Ba2ZnCu (P4/mmm) | rev-vdW-DF2 (remark: doubtful: it includes the strain energy of another functional's geometry) | ΔHf: -0.09 eV atom⁻¹
Sn2Ge5Si (P3m1), -1.5% uniaxial strain along [0001] | HISS | computed bandgap energy: 0.00 eV
LiGaSnS4 (I-4) | r²SCAN (remark: without LO-TO splitting) | highest-frequency Γ mode without LO–TO splitting: 365 cm⁻¹
CuGaS2 (P-4m2), on the lattice of CuGaSe2 | HSE06 (remark: without LO-TO splitting) | highest-frequency Γ mode without LO–TO splitting: 292 cm⁻¹ [observed: unstrained CuGaS2 (chalcopyrite, I-42d): highest zone-centre phonon 372 cm⁻¹ (Raman spectroscopy)]